DFT results

Q: What does r2SCAN give for AlBAsSb [Pmm2] (+1% biaxial strain in the (001) plane, other dimensions held)?
A: The density of states within about 0.2 eV of the Fermi level is 0.034 states/eV per atom, the energy relative to the unstrained cell is 2.293 meV/atom and the mean in-plane stress, positive in tension is 1.754 GPa.

Task: estimate the PBEsol result for CaCoGe$_2$Mn [I$\bar{4}$m2] (+0.5% biaxial strain in the (001) plane).
Answer: density of states within about 0.2 eV of the Fermi level 0.521 states/eV per atom, spin polarisation near the Fermi level -22.18 %, largest spin moment on one atom 2.398 μB, energy relative to the unstrained cell 0.395 meV/atom and mean in-plane stress, positive in tension 0.684 GPa

Q: What does r2SCAN give for LiCu2Si [Fm-3m]?
A: The density of states within about 0.2 eV of the Fermi level is 0.215 states/eV per atom and the mean Fermi velocity is 11.01 10⁵ m/s.

Q: What does AM05 give for Cd$_2$Co$_4$InMn [Pmmm] (on the lattice of MnCo4Al2In)?
A: The density of states within about 0.2 eV of the Fermi level is 1.018 states/eV per atom, the spin polarisation near the Fermi level is -10.33 % and the largest spin moment on one atom is 2.631 μB.

Q: What does PBEsol give for Ag$_4$MgSn [F$\bar{4}$3m]?
A: The density of states within about 0.2 eV of the Fermi level is 0.166 states/eV per atom.

Task: estimate the BLYP result for CoMg$_2$Sn [P6$_3$/mmc] (+1% uniaxial strain along [11-20]).
Answer: density of states within about 0.2 eV of the Fermi level 0.571 states/eV per atom

Q: What does r2SCAN give for AgCu [P4/nmm] (on the lattice of RhCu)?
A: The density of states within about 0.2 eV of the Fermi level is 0.246 states/eV per atom.

Q: What does rVV10 give for SSnTe [P6$_3$mc] (+2% uniaxial strain along [1-100], other dimensions held)?
A: The density of states within about 0.2 eV of the Fermi level is 0.398 states/eV per atom, the energy relative to the unstrained cell is 1.841 meV/atom and the uniaxial stress, positive in tension is 1.130 GPa.

Q: What does PBEsol+SOC give for FeNb$_5$ [P4/mmm] (+1.6% biaxial strain in the (001) plane)?
A: The density of states within about 0.2 eV of the Fermi level is 1.033 states/eV per atom, the largest spin moment on one atom is 1.334 μB and the largest orbital moment on one atom, in size is 0.040 μB.

When AlCo2Ta (Fm-3m) is measured, the ordered moment is 0.75 μB (for Co).
Task: estimate the r2SCAN result for AlCo$_2$Ta [Fm$\bar{3}$m].
Answer: density of states within about 0.2 eV of the Fermi level 0.206 states/eV per atom, mean Fermi velocity 4.962 10⁵ m/s, spin polarisation near the Fermi level 100 % and largest spin moment on one atom 1.167 μB

Q: What does PBEsol give for AgC$_2$CuV$_4$ [P$\bar{6}$m2]?
A: The density of states within about 0.2 eV of the Fermi level is 0.698 states/eV per atom, the shear modulus (Hill average) is 79.49 GPa, the Young's modulus (Hill average) is 208.4 GPa, the elastic constant C11 is 331.9 GPa, the elastic constant C12 is 123.0 GPa and the elastic constant C13 is 114.7 GPa.

Q: What does LDA (VWN) give for HfSe$_2$Te$_2$Ti [P2/m] (+1% uniaxial strain along [010])?
A: The density of states within about 0.2 eV of the Fermi level is 0.332 states/eV per atom.

Q: What does TPSS give for NbTiZn$_6$ [P4/mmm]?
A: The density of states within about 0.2 eV of the Fermi level is 0.555 states/eV per atom.

Task: estimate the HSE12s result for marcasite-type N$_2$Ru (+4.5% uniaxial strain along [001]).
Answer: density of states within about 0.2 eV of the Fermi level 0.179 states/eV per atom, energy relative to the unstrained cell 21.59 meV/atom and uniaxial stress, positive in tension 17.57 GPa

Task: estimate the PBEsol+SOC result for Nb2Al [I4/mmm] (on the lattice of Nb2In).
Answer: density of states within about 0.2 eV of the Fermi level 1.094 states/eV per atom and mean Fermi velocity 2.893 10⁵ m/s

Task: estimate the AM05 result for AgCuTi$_4$ [P4/mmm] (on the lattice of Ti4AuAg).
Answer: density of states within about 0.2 eV of the Fermi level 0.698 states/eV per atom

Task: estimate the TASK result for CoMnSi$_4$ [P4/mmm] (on the lattice of MnOsSi4).
Answer: density of states within about 0.2 eV of the Fermi level 0.594 states/eV per atom

Task: estimate the PBEsol result for In$_2$Ni [P4/mmm].
Answer: density of states within about 0.2 eV of the Fermi level 0.518 states/eV per atom, mean Fermi velocity 7.326 10⁵ m/s, shear modulus (Hill average) 41.89 GPa, Young's modulus (Hill average) 109.2 GPa, elastic constant C11 157.2 GPa and elastic constant C12 41.59 GPa

Task: estimate the HISS result for PbC2Si5 [Cm].
Answer: density of states within about 0.2 eV of the Fermi level 0.211 states/eV per atom

Q: What does r²SCAN+SOC give for As$_4$BePb$_2$Zn [I$\bar{4}$2m]?
A: The density of states within about 0.2 eV of the Fermi level is 0.053 states/eV per atom.

Task: estimate the LDA result for LaNSn [P4/nmm] (on the lattice of LaSnO).
Answer: density of states within about 0.2 eV of the Fermi level 0.838 states/eV per atom

Q: What does vdW-DF-C09 give for BRh [Immm]?
A: The density of states within about 0.2 eV of the Fermi level is 0.465 states/eV per atom and the mean Fermi velocity is 3.428 10⁵ m/s.

Task: estimate the BLYP+SOC result for Au$_2$MgSi$_2$Sr [P$\bar{3}$m1].
Answer: density of states within about 0.2 eV of the Fermi level 0.375 states/eV per atom

Q: What does r2SCAN give for ScTaIr2 [Pm]?
A: The density of states within about 0.2 eV of the Fermi level is 0.506 states/eV per atom, the mean Fermi velocity is 4.869 10⁵ m/s, the Drude plasma energy (mean over directions) is 4.625 eV and the resistivity times mean free path, ρλ (mean over directions) is 12.60 10⁻¹⁶ Ω m².

Task: estimate the LDA result for RuPt4 [I4/m].
Answer: density of states within about 0.2 eV of the Fermi level 1.384 states/eV per atom

Q: What does MS-PBEl give for PtRu [P4/mmm]?
A: The density of states within about 0.2 eV of the Fermi level is 1.268 states/eV per atom and the mean Fermi velocity is 5.041 10⁵ m/s.

Q: What does LDA give for GaGeInTe$_3$ [P3m1]?
A: The density of states within about 0.2 eV of the Fermi level is 0.392 states/eV per atom.

In the lab, CoCu2O2S2Sr2 (I4/mmm) shows an ordered moment of 3.8 μB (for Co, 5 K, powder neutron diffraction).
Q: What does optB88-vdW give for CoCu$_2$O$_2$S$_2$Sr$_2$ [I4/mmm]?
A: The density of states within about 0.2 eV of the Fermi level is 0.445 states/eV per atom, the spin polarisation near the Fermi level is -66.98 % and the largest spin moment on one atom is 1.633 μB.

Q: What does r²SCAN+SOC give for N$_3$Ti$_2$Y [I4/mmm]?
A: The density of states within about 0.2 eV of the Fermi level is 0.403 states/eV per atom.

Q: What does PBEsol give for Ti2In [P63/mmc]?
A: The density of states within about 0.2 eV of the Fermi level is 1.342 states/eV per atom, the shear modulus (Hill average) is 53.63 GPa, the Young's modulus (Hill average) is 139.4 GPa, the elastic constant C11 is 196.6 GPa, the elastic constant C12 is 113.4 GPa and the elastic constant C13 is 48.66 GPa.

Q: What does HSE06 give for CuHf$_2$W [P4/mmm] (on the lattice of Ti2WCu)?
A: The density of states within about 0.2 eV of the Fermi level is 0.583 states/eV per atom and the mean Fermi velocity is 5.943 10⁵ m/s.

Task: estimate the PBEsol result for Pt$_3$Zn [P$\bar{6}$m2].
Answer: density of states within about 0.2 eV of the Fermi level 0.829 states/eV per atom, mean Fermi velocity 4.752 10⁵ m/s, Drude plasma energy (mean over directions) 6.868 eV, Drude plasma energy (in the basal plane) 7.375 eV, Drude plasma energy (along c) 5.720 eV and resistivity times mean free path, ρλ (mean over directions) 6.584 10⁻¹⁶ Ω m²